## Ti3PtS3Se5 [P3m1]
vdW-DF2 results
volume: 23.7 Å^3/atom

## zinc-blende ZnS [F-43m], -3% uniaxial strain along [001]
Stillinger-Weber (force field) results
volume: 19.6 Å^3/atom
expt.: unstrained ZnS (F-43m): volume = 19.84 Å³/atom (diffraction)